Experimentally, VSe2 (P-3m1) has a work function of 5 eV (film, 1 layer, 300 K, synchrotron photoemission). 1T-vanadium diselenide(0001) (#164) was studied in r2SCAN+rVV10, where its WF equals 5.40 eV. TiTe4 (P4/mcc) was studied in r2SCAN, where its ρ equals 6.14 g cm⁻³, its decomposition energy (negative if stable) equals 33 meV per atom, its cohesive energy equals 3.22 eV per atom and its density of states at the Fermi energy equals 0.28 per eV per atom. HgCd2TeSe2 (Cc) was studied in r2SCAN+rVV10, where its cell volume per atom equals 30.5 Å3/atom. Within HSE06, Sr2MoH6 (#166) is found to have a calculated minimum vertical gap between the valence and conduction bands of 1.30 eV, a ρ of 3.88 g cm⁻³ and a decomposition energy (negative if stable) of 10 meV per atom. CsBaSiTe3 (#12) was studied in HSE06, where its calculated minimum vertical gap between the valence and conduction bands equals 2.71 eV and its calculated band gap including spin-orbit coupling equals 2.59 eV. BaLa9Ge2S8 (P4/nmm) was studied in r2SCAN, where its E_surf for the lowest-energy termination of the most easily formed face equals 0.38 J/m² and its WF of the most easily formed facet in its most stable termination equals 1.21 eV. germanium nitride (#159) was studied in r2SCAN, where its calculated band gap equals 2.66 eV. Within band alignment in G0W0 (on r2SCAN's bands), Na6SrCaBi2O10(10-1) (#5) (against: water) (remark: a learned potential puts a cut that couldn't be used 0.16 J/m² lower) is found to have a G₀W₀ ionisation potential (IP) of 6.33 eV, a depth of the G0W0 quasiparticle conduction band edge below the vacuum level of 2.76 eV, a CBM energy above the H⁺/H₂ redox level at pH 7 (G₀W₀) of 1.27 eV, a hole driving force for water oxidation (G0W0, pH 7) of 1.08 eV and a lower of the G0W0 driving forces for HER and OER on the most stable facet at pH 7 of 1.08 eV. Within r2SCAN, Hf3AlC (#221) is found to have a magnetic moment of 0.00 μB/atom. Mg2CdZn2S5 (#25) was studied in r2SCAN, where its ρ equals 3.43 g cm⁻³, its decomposition energy (negative if stable) equals 25 meV per atom and its cohesive energy equals 3.42 eV per atom. Within r2SCAN+rVV10, the (0001) surface of Zr2TiC2 (P-3m1) is found to have a WF of 4.66 eV. Sr2Cu2CoO2S2 (#139) was studied in PET-OMat corrected by r2SCAN, by classical dynamics (remark: an upper limit), where its base-10 logarithm of the tracer self-diffusion coefficient of copper at 600 K with no defects introduced (value or upper bound) equals -8.05 log₁₀ of cm²/s and its log₁₀ of the MD-simulated 600 K Cu ionic conductivity σ (defect-free lattice, DFT-corrected machine-learning potential, may be an upper limit) equals -2.69 S/cm. V7Te10 (#2) was studied in r2SCAN+rVV10, where its ΔHf equals -0.57 eV per atom. TiNi6Pt4ZnAl8 (P-6m2) was studied in r2SCAN, where its ρ equals 9.09 g cm⁻³, its decomposition energy (negative if stable) equals 93 meV per atom, its cohesive energy equals 4.99 eV per atom and its density of states at the Fermi energy equals 0.54 per eV per atom. La7Se10 (P-1) was studied in r2SCAN, where its cell volume per atom equals 34.0 Å3/atom. Cu4AgAu3(101) (#139) was studied in r2SCAN, where its surface energy γ equals 1.13 J/m². Within r2SCAN, CsCu5AuP2 (#123) is found to have a bulk modulus of 49 GPa. Co2(SeO3)(TeO3) (#146) was studied in r2SCAN+U+rVV10, where its modulus of elasticity in shear equals 27 GPa and its elastic modulus (E) equals 68 GPa. Within r2SCAN, Mg4Ta6Mo6In2C9 (#12) is found to have a bulk modulus of 161 GPa. Zn5Al18O32 (R3m) was studied in HSE06, where its cell volume per atom equals 9.4 Å3/atom. Within r2SCAN, HfTi2N3(150) (#71) is found to have a surface energy γ of 1.86 J/m². SrCoSi (P4/nmm) (elements: metals) was studied in PBEsol, where its lowest antisite pair formation energy equals 3.28 eV. Within r2SCAN+rVV10, CuZn2AlTe4 (#121) is found to have a ρ of 5.49 g cm⁻³, a decomposition energy (negative if stable) of -1 meV per atom and a cohesive energy of 3.11 eV per atom. tin sesquioxide (#29) was studied in r2SCAN+rVV10, where its ΔHf equals -1.72 eV per atom.